First-principles data

| Compound | Symmetry | Theory | Result | lab value |
|---|---|---|---|---|
| ZnP2S6 | I-42d | r2SCAN meta-GGA | calculated direct band gap 2.96 eV | - |
| PO2 | Pnma, no. 62 | HSE06 hybrid DFT | calculated direct band gap 6.74 eV | - |
| BiRuSiO5 | C2/c, no. 15 | HSE06 hybrid DFT | calculated direct band gap 2.28 eV | - |
| NaVO(AsO4) | P21/c, no. 14 | r2SCAN+U | calculated direct band gap 1.61 eV | - |
| GaAsSe | Pm, no. 6 | HSE06 hybrid DFT | calculated direct band gap 1.80 eV | - |
| ordered Mg0.25Zn0.75S | Pmc21, no. 26 | HSE06 hybrid DFT | calculated direct band gap 3.34 eV | Mg0.25Zn0.75S (alloy, P63mc): band gap = 3.95 eV (film, 300 K, optical transmission) |
| HgBeS2 | I-42d | HSE06 hybrid DFT | calculated direct band gap 2.53 eV; mass density 5.94 g cm⁻³; decomposition energy (negative if stable) 39 meV/atom | - |
| AlCO4 | P-1, no. 2 | r2SCAN+rVV10 | calculated direct band gap 3.05 eV | - |
| BiGaCl6 | Cm | HSE06 hybrid DFT | calculated direct band gap 4.14 eV | - |
| LiBe4N3 | P21, no. 4 | HSE06 hybrid DFT | calculated direct band gap 5.31 eV | - |
| Pt2TiO6 | P2/m, no. 10 | HSE06 hybrid DFT | calculated direct band gap 1.66 eV; mass density 9.37 g cm⁻³ | - |
| LiNbO3-type FeInO3 | R3c, no. 161 | HSE06 hybrid DFT | calculated direct band gap 3.77 eV | - |
| Al2ZrO5 | C2/c | HSE06 hybrid DFT | calculated direct band gap 5.02 eV; calculated band gap including spin-orbit coupling 4.68 eV | - |
| bismuth orthoborate | R3m, no. 160 | HSE06 hybrid DFT | calculated direct band gap 4.76 eV | - |
| Cs26Al2P6Te7 | P-3, no. 147 | HSE06 hybrid DFT | calculated direct band gap 1.26 eV | - |
| ordered Ba0.4Sr0.6O | R-3m, no. 166 | r2SCAN meta-GGA | calculated direct band gap 2.93 eV | - |